DFT results

Within HSE06+D3(BJ), HfZr2S4Se2 (P-3m1) is found to have a calculated largest eigenvalue gap in the neighborhood of the Fermi level of 1.270 eV and a calculated occupied-unoccupied gap of 1.270 eV. Within HISS, Br incorporated on the Cl sublattice (Br_Cl) in a sheet of CdClI (1 in 12) is found to have a calculated largest eigenvalue gap in the neighborhood of the Fermi level of 4.398 eV and a calculated occupied-unoccupied gap of 4.398 eV. Within HSE06 hybrid DFT, InAlPSb (No. 25) is found to have a calculated largest eigenvalue gap in the neighborhood of the Fermi level of 0.850 eV and a calculated occupied-unoccupied gap of 0.850 eV. A neutral Ga vacancy (V_Ga) (site 2 of 8) in Ga8P5As3 (No. 156) (48-atom cell) was studied in r2SCAN+rVV10 (remark: doubtful), where its calculated largest eigenvalue gap in the neighborhood of the Fermi level equals 0.857 eV. The neutral Cu interstitial (Cu_i) in La3MoO6 (No. 148) (40-atom cell) was studied in CAM-B3LYP (remark: not the ground state), where its calculated largest eigenvalue gap in the neighborhood of the Fermi level equals 4.090 eV, its calculated occupied-unoccupied gap equals 4.090 eV, its total spin moment per cell equals 11 μ_B and its largest single-site spin moment (m_max) equals 2.024 μ_B. Ba2GeAs2 (P21/c) was studied in DFT (PBEsol), where its calculated largest eigenvalue gap in the neighborhood of the Fermi level equals 0.506 eV and its calculated occupied-unoccupied gap equals 0.506 eV. Cs2MoCl4I2 (No. 139) was studied in HSE06 hybrid DFT (remark: doubtful), where its calculated largest eigenvalue gap in the neighborhood of the Fermi level equals 1.271 eV. The neutral H interstitial (H_i) in Rb2Pt3S4 (No. 69) (36-atom cell) was studied in GW (G0W0 from r2SCAN) (remark: doubtful), where its calculated largest eigenvalue gap in the neighborhood of the Fermi level equals 1.119 eV. A neutral Pd vacancy (V_Pd) in palladium(II) oxide chloride (No. 141) (30-atom cell) was studied in rev-vdW-DF2 (remark: doubtful: the moment doesn't fit the electron count, so bands are partly filled on this k-mesh), where its calculated largest eigenvalue gap in the neighborhood of the Fermi level equals 0.489 eV and its calculated occupied-unoccupied gap equals 0.000 eV. Within MN12-SX, AsOF (No. 9) is found to have a calculated largest eigenvalue gap in the neighborhood of the Fermi level of 5.577 eV and a calculated occupied-unoccupied gap of 5.577 eV. Within r2SCAN+D3(BJ)-ATM, RbAuZnS2 (Cmme) is found to have a calculated largest eigenvalue gap in the neighborhood of the Fermi level of 2.145 eV and a calculated occupied-unoccupied gap of 2.145 eV. Within optPBE-vdW, a neutral Po vacancy (1-fold site) in PoS (P1) (24-atom cell) is found to have a calculated largest eigenvalue gap in the neighborhood of the Fermi level of 0.267 eV and a calculated occupied-unoccupied gap of 0.000 eV. In4P3Sb (No. 38) was studied in HSE06 hybrid DFT, where its calculated largest eigenvalue gap in the neighborhood of the Fermi level equals 0.600 eV and its calculated occupied-unoccupied gap equals 0.600 eV. Mo incorporated on the W sublattice (Mo_W) in ScInW2O8 (No. 164) (8.33% Mo) was studied in CAM-B3LYP+SOC, where its calculated largest eigenvalue gap in the neighborhood of the Fermi level equals 7.874 eV and its calculated occupied-unoccupied gap equals 7.874 eV. When Sn2TiO4 (P42/mbc) is measured, the optical gap is 1.5 eV (roughly, the onset of the photovoltage, at an unstated temperature, by surface photovoltage spectroscopy, on a powder). Within HSE06 hybrid DFT, Si substituting for O (next to 1 Sn and 2 Ti) in Sn2TiO4 (P42/mbc) (1 in 16) is found to have a calculated largest eigenvalue gap in the neighborhood of the Fermi level of 1.253 eV and a calculated occupied-unoccupied gap of 1.253 eV. A neutral O vacancy (V_O) (next to 3 Y) in barium yttrium oxide (No. 63) (28-atom cell) was studied in r2SCAN meta-GGA, where its calculated largest eigenvalue gap in the neighborhood of the Fermi level equals 3.147 eV and its calculated occupied-unoccupied gap equals 0.141 eV. Within HISS, GaPSe4 (No. 112) is found to have a calculated largest eigenvalue gap in the neighborhood of the Fermi level of 2.874 eV and a calculated occupied-unoccupied gap of 2.874 eV. A sheet of AlGeTe3 was studied in HSEsol, where its calculated largest eigenvalue gap in the neighborhood of the Fermi level equals 1.880 eV and its calculated occupied-unoccupied gap equals 1.880 eV. Measurements on undoped ZnGa2Se4 (I-4) find a band gap of 2.47 eV (powder, 295 K, diffuse reflectance). In substituting for Zn in defect chalcopyrite ZnGa2Se4 (I-4) (1 in 5) was studied in DFT-LDA, where its calculated largest eigenvalue gap in the neighborhood of the Fermi level equals 1.134 eV and its calculated occupied-unoccupied gap equals 0.000 eV. When Ag2WO4 (Fd-3m) is measured, the band gap is 3.21 eV (powder, diffuse reflectance). Within TASK, Ag2WO4 (Pnnm) is found to have a calculated largest eigenvalue gap in the neighborhood of the Fermi level of 2.303 eV and a calculated occupied-unoccupied gap of 2.303 eV. Within AM05, a neutral Ge vacancy (V_Ge) (4-fold site) in HfGe4SiN8 (No. 160) (28-atom cell) (remark: doubtful) is found to have a calculated largest eigenvalue gap in the neighborhood of the Fermi level of 1.614 eV. Within HSE06 hybrid DFT, Mg incorporated on the Na sublattice (Mg_Na) in elpasolite Rb2NaInF6 (1 in 4) is found to have a calculated largest eigenvalue gap in the neighborhood of the Fermi level of 7.123 eV and a calculated occupied-unoccupied gap of 0.000 eV. Within HSE06 hybrid DFT, Rb3KNa2Bi2 (No. 156) is found to have a calculated largest eigenvalue gap in the neighborhood of the Fermi level of 0.394 eV and a calculated occupied-unoccupied gap of 0.394 eV. Within B1WC, Cs4Cu2SbBi (No. 38) is found to have a calculated largest eigenvalue gap in the neighborhood of the Fermi level of 1.676 eV and a calculated occupied-unoccupied gap of 1.676 eV.